Simulation summary

With G0W0@r²SCAN, we obtain for Be3SiAs2Te2 (space group P-4m2) (start: r²SCAN) a minimum direct gap from r²SCAN-based G₀W₀ of 1.90 eV and a minimum direct gap minus fundamental gap from G0W0 on top of r2SCAN of 0.02 eV. In the lab, ZrI2 (α (β-MoTe2 type), P21/m) shows a band gap of 0.1 eV (approximate, electrical). Calculations on zirconium diiodide (ZrI2) (space group P63/mmc) (start: r²SCAN) with G0W0@r²SCAN yield a minimum direct gap from r²SCAN-based G₀W₀ of 1.47 eV and a minimum direct gap minus fundamental gap from G0W0 on top of r2SCAN of 0.71 eV. Calculations on K2Ge2TaNbO10 (space group P-1) with G0W0@r²SCAN yield a minimum direct gap from r²SCAN-based G₀W₀ of 5.42 eV and a minimum direct gap minus fundamental gap from G0W0 on top of r2SCAN of 0.10 eV. Calculations on rhodium(III) phosphate (RhPO4) (space group Cmcm) (start: r²SCAN) with G0W0@r²SCAN yield a minimum direct gap from r²SCAN-based G₀W₀ of 2.88 eV and a minimum direct gap minus fundamental gap from G0W0 on top of r2SCAN of 0.15 eV. When ZnS (F-43m) is measured, the band gap is 3.67 eV (zinc-blende, 298 K, direct, optical absorption). With G0W0@r²SCAN, we obtain for zinc-blende ZnS a minimum direct gap from r²SCAN-based G₀W₀ of 3.73 eV and a minimum direct gap minus fundamental gap from G0W0 on top of r2SCAN of 0.00 eV. Calculations on GeWO4 (space group Pna21) (start: r²SCAN) with G0W0@r²SCAN yield a minimum direct gap from r²SCAN-based G₀W₀ of 2.71 eV and a minimum direct gap minus fundamental gap from G0W0 on top of r2SCAN of 0.03 eV. Experiment gives In0.5Ga1.5O3 (alloy, monoclinic beta-Ga2O3 type (dominant), C2/m) a band gap of 4.55 eV (film). Calculations on ordered In0.5Ga1.5O3 (space group R3) (start: r²SCAN) with G0W0@r²SCAN yield a minimum direct gap from r²SCAN-based G₀W₀ of 4.54 eV and a minimum direct gap minus fundamental gap from G0W0 on top of r2SCAN of 0.17 eV. With G0W0@r²SCAN, we obtain for HgLiAsS4 (space group I-4) (start: r²SCAN) a minimum direct gap from r²SCAN-based G₀W₀ of 3.17 eV and a minimum direct gap minus fundamental gap from G0W0 on top of r2SCAN of 0.03 eV. With G0W0@r²SCAN, we obtain for tetragonal silicon disulfide (space group I-42d) (start: r²SCAN) a minimum direct gap from r²SCAN-based G₀W₀ of 4.79 eV and a minimum direct gap minus fundamental gap from G0W0 on top of r2SCAN of 0.12 eV. With G0W0@r²SCAN, we obtain for the lithium copper vanadium selenide LiCu2VSe4 (space group P-42m) (start: r²SCAN) a minimum direct gap from r²SCAN-based G₀W₀ of 1.69 eV and a minimum direct gap minus fundamental gap from G0W0 on top of r2SCAN of 0.17 eV. Calculations on the magnesium hafnium sulfide MgHfS3 (space group R3c) with G0W0@r²SCAN yield a minimum direct gap from r²SCAN-based G₀W₀ of 3.16 eV and a minimum direct gap minus fundamental gap from G0W0 on top of r2SCAN of 0.16 eV. Calculations on KLaTe2 (space group R-3m) (start: r²SCAN) with G0W0@r²SCAN yield a minimum direct gap from r²SCAN-based G₀W₀ of 3.41 eV and a minimum direct gap minus fundamental gap from G0W0 on top of r2SCAN of 0.66 eV.